Simulation summary

Formula; Symmetry; Case; Functional; Remark; Result; experimental value
Rh3Ga4Ge3; #166; -; GGA-PBEsol; -; total magnetic moment per atom 0.00 Bohr magnetons per atom; -
YBiV2O8; #119; -; GLLB-SC; -; computed difference between the direct and fundamental band gaps (GLLB-SC) 0.26 eV; -
Sr2ZnBeF8; #82; -; r2SCAN+rVV10; -; "mass density 4.17 g/cc; formation energy with respect to competing phases 40 meV per atom; crystal binding energy relative to isolated atoms 5.05 eV per atom"; -
3C-AlN; -; -; r2SCAN+rVV10; -; enthalpy of formation -1.65 eV per atom; AlN (P63mc): formation enthalpy -318 kJ/mol (298 K, Kubaschewski thermochemical tables)
CaBeGe(001) surface; #129; -; r²SCAN; -; work function φ 2.09 eV; -
CoBe; #221; -; GGA-PBE; -; computed VBM–CBM gap 0.00 eV; -
BaCuSb(10-10) surface; #194; -; r²SCAN; -; ionization potential (IP) 3.41 eV; -
EuNi2Si2; #139; -; r²SCAN; -; enthalpy of formation -0.69 eV per atom; -
benitoite-type BaSnSi3O9; -; -; r²SCAN; -; total magnetic moment per atom 0.00 Bohr magnetons per atom; -
10^20.27 cm⁻³ Be-doped GaSb from growth at 700 °C and anion share 0.82; -; -; HSE (33% exact exchange) defect energies in mass action; -; "log₁₀ of the free-hole density n_h in cm⁻³ 20.26; log₁₀(compensating charge density/cm⁻³) 18.33; chemical-potential supersaturation 0.0303 eV"; -
KPt2B2H(001) surface; #123; -; r²SCAN; -; work function φ 0.72 eV; -
SiO2: α-quartz with 3 C and 1 H added, and 3 Si removed, in charge state +1, structure c3f0bb; -; -; our DFT code (PBEsol); -; energy relative to the initial configuration -10.40 eV; -
In2TeO6(11-20) surface; #150; -; HSE06, with the vacuum from r2SCAN+rVV10; -; "HSE06 ionization potential 7.91 eV; electron affinity χ of the lowest-energy surface calculated with HSE06 4.56 eV"; -
BaRh2; #212; -; r²SCAN; -; "mass density 7.56 g/cc; formation energy with respect to competing phases -27 meV per atom; crystal binding energy relative to isolated atoms 4.49 eV per atom; density of states at the Fermi energy 0.72 per eV per atom"; -
Ir2RuSi; #140; -; r²SCAN; -; enthalpy of formation -0.30 eV per atom; -
KMgBO3; #198; -; r²SCAN; -; mean atomic volume 13.2 A^3/atom; volume 13.30 Å³/atom (295 K, diffraction)
fourfold vacancy beside Nb and Y in HfO2 at Δμ(O) = −4 eV; -; -; VASP (PBEsol, Makov-Payne); -; "adiabatic detrapping energy of the first captured electron 1.98 eV; relaxation energy for the first trapped electron 0.987 eV; correlation energy U of the defect center 0.410 eV"; -
ZnSc2Al2O7; #160; -; r²SCAN; -; mean atomic volume 10.6 A^3/atom; -
−1% strained Pd3Au/Ir(111) surface; -; -; RPBE; -; "ε_d -2.30 eV; lowest exchange energy E_ex with the second layer 1.05 eV; signed deviation of OH from the scaling relation 0.12 eV"; -
MOF-74(Cd) with 3 out of 6 Cd atoms replaced by Ca and Cl on the aromatic rings; -; -; our DFT code (rVV10); -; "binding energy of PH3 83.9 kJ mol⁻¹; mass density 1.33 g/cc; pore-limiting diameter (PLD) 8.7 angstrom"; -
IrAuBe2; #225; -; GGA-PBE; -; "mass density 14.36 g/cc; formation energy with respect to competing phases 51 meV per atom; crystal binding energy relative to isolated atoms 4.78 eV per atom; density of states at the Fermi energy 0.31 per eV per atom"; -
La4Cu4O4Se3S; #99; -; r²SCAN; -; "mass density 6.65 g/cc; formation energy with respect to competing phases 0 meV per atom; crystal binding energy relative to isolated atoms 5.56 eV per atom"; -
Hf5Pt4Bi(001) surface; #59; -; r2SCAN+rVV10; -; surface energy per unit area 0.27 J/m^2; -
Dy2CrGeO8; #119; -; HSE; 4f levels left out; computed VBM–CBM gap 2.71 eV; -
Ba2Sc4Cu11; P-3m1; (0001) surface; r²SCAN; -; surface energy per unit area 0.16 J/m^2; -
double perovskite Ca2AlNbO6; -; -; r²SCAN; -; computed minimum direct energy gap 4.07 eV; -
Ho2Ni2Bi3Sb; #99; -; r²SCAN; -; "mass density 10.67 g/cc; formation energy with respect to competing phases 96 meV per atom; density of states at the Fermi energy 0.49 per eV per atom"; -
marcasite-type RuP2; #58; -; HSE; -; computed minimum direct energy gap 1.79 eV; -
Ge: germanium with 1 As added and 2 Ge removed, in charge state +1, structure 8ff87d; -; -; our DFT code (PBEsol); -; energy relative to the initial configuration -0.39 eV; -
anti-NiAs-type RhB; -; -; GGA-PBE; -; "mass density 9.22 g/cc; formation energy with respect to competing phases -59 meV per atom; crystal binding energy relative to isolated atoms 6.38 eV per atom; density of states at the Fermi energy 0.14 per eV per atom"; -
GaNbO4; C2/m; -; r2SCAN+D4; -; total magnetic moment per atom 0.00 Bohr magnetons per atom; -
SrPd5(30-31) surface; #191; -; r²SCAN; -; work function φ 4.05 eV; -